{"formula": "LiAg₃O₂", "sg": "Ibam", "measured": "a = 5.974, b = 9.945, c = 5.694 Å (diffraction, on the paper's own axes), density 7.04 g/cm³", "xc": "DFT (PBE)", "unit cell dimension a [Å]": 6.065, "b lattice parameter [Å]": 10.01, "c-axis length [Å]": 5.733, "D_calc [g/cc]": 6.922, "average nearest-neighbor distance ⟨dNN⟩ [Å]": 2.098, "minimum distance from O to its nearest neighbors [Å]": 2.051}
{"formula": "CsP₄F₁₃", "sg": "I-4", "xc": "DFT (PBEsol)", "remark": "doubtful", "unit cell dimension a [Å]": 9.744, "c-axis length [Å]": 6.799}
{"formula": "alarsite (aluminum arsenate)", "case": "+4.5% biaxial strain in the (0001) plane", "measured": "unstrained AlAsO4 (P3121): a = 5.028, c = 11.228 Å (diffraction); unstrained AlAsO4 (trigonal, P3121): density 3.359 g/cm³", "xc": "DFT (PBEsol)", "unit cell dimension a [Å]": 5.277, "c-axis length [Å]": 11.13, "D_calc [g/cc]": 3.080, "average nearest-neighbor distance ⟨dNN⟩ [Å]": 1.707, "minimum distance from Al to its nearest neighbors [Å]": 1.760, "longest center-to-vertex distance in the Al coordination polyhedron [Å]": 1.761}
{"formula": "In₃GaAl₂Sb₆", "sg": "P3m1", "case": "-1% biaxial strain in the (11-20) plane", "xc": "DFT (PBEsol)", "unit cell dimension a [Å]": 4.444, "c-axis length [Å]": 21.67, "D_calc [g/cc]": 5.323, "average nearest-neighbor distance ⟨dNN⟩ [Å]": 2.690, "minimum distance from Al to its nearest neighbors [Å]": 2.639, "longest center-to-vertex distance in the Al coordination polyhedron [Å]": 2.704}
{"formula": "ZrTa₂C₃", "sg": "C2/m", "case": "C2/m order with 50% unlike pairs", "xc": "DFT (PBEsol)", "unit cell dimension a [Å]": 16.56, "b lattice parameter [Å]": 3.191, "c-axis length [Å]": 5.526, "D_calc [g/cc]": 11.80, "average nearest-neighbor distance ⟨dNN⟩ [Å]": 2.233, "lattice angle β of the conventional cell [deg]": 109.4}
{"formula": "Sc₂GeSiO₇", "sg": "Cm", "case": "-0.8% biaxial strain in the (001) plane", "xc": "DFT (PBEsol)", "unit cell dimension a [Å]": 6.411, "b lattice parameter [Å]": 8.536, "c-axis length [Å]": 4.853, "D_calc [g/cc]": 3.868, "average nearest-neighbor distance ⟨dNN⟩ [Å]": 1.750, "minimum distance from Si to its nearest neighbors [Å]": 1.605}
{"formula": "ordered GeS₀.₅Se₀.₅", "sg": "Pmc2₁", "case": "-1.5% biaxial strain in the (001) plane", "xc": "rev-vdW-DF2", "unit cell dimension a [Å]": 3.730, "b lattice parameter [Å]": 4.286, "c-axis length [Å]": 10.83, "D_calc [g/cc]": 4.918, "average nearest-neighbor distance ⟨dNN⟩ [Å]": 2.482, "minimum distance from S to its nearest neighbors [Å]": 2.441}
{"formula": "GaAlB2N4", "sg": "P3m1", "case": "+1.5% biaxial strain in the (0001) plane", "xc": "DFT (PBEsol)", "unit cell dimension a [Å]": 2.898, "c-axis length [Å]": 18.87, "D_calc [g/cc]": 4.218, "average nearest-neighbor distance ⟨dNN⟩ [Å]": 1.680, "minimum distance from B to its nearest neighbors [Å]": 1.512, "longest center-to-vertex distance in the B coordination polyhedron [Å]": 1.756}
{"formula": "Ca₂NiVO₆", "sg": "Fm-3m", "xc": "PBE+U", "unit cell dimension a [Å]": 7.655}
{"formula": "Lu₂Pt₈GaSb", "sg": "R3m", "xc": "DFT (PBEsol)", "unit cell dimension a [Å]": 5.288, "c-axis length [Å]": 26.19, "D_calc [g/cc]": 16.52, "average nearest-neighbor distance ⟨dNN⟩ [Å]": 2.724, "minimum distance from Ga to its nearest neighbors [Å]": 2.721, "longest center-to-vertex distance in the Ga coordination polyhedron [Å]": 2.721}
{"formula": "KCoAlF₆", "sg": "Imma", "xc": "PBE+U", "unit cell dimension a [Å]": 7.133, "b lattice parameter [Å]": 7.168, "c-axis length [Å]": 10.20}
{"formula": "chromium ditelluride (CrTe₂)", "case": "two-dimensional crystal", "xc": "DFT (PBEsol)", "unit cell dimension a [Å]": 3.633, "average nearest-neighbor distance ⟨dNN⟩ [Å]": 2.671, "thickness t measured between outermost atomic centres [Å]": 3.308}